Computed values

| crystal | symmetry | system | experiment | method | calculated VBM–CBM gap [eV] |
|---|---|---|---|---|---|
| orthorhombic Ba2WO5 | Pnma, #62 | +0.75% shear strain between [001] and [100] | unstrained Ba2WO5 (Pnma): band gap 3.9 eV (powder, UV-vis diffuse reflectance) | CAM-B3LYP | 7.5 |